First-principles data

| crystal | symmetry | theory | net magnetization [μ_B/atom] | lab value |
|---|---|---|---|---|
| hexagonal EuAuSb | P6_3/mmc, No. 194 | DFT-r2SCAN | 2.33 | saturation moment per atom = 2.28 μB (single crystal, in a saturating field, along c, Isothermal magnetization at 2 K) |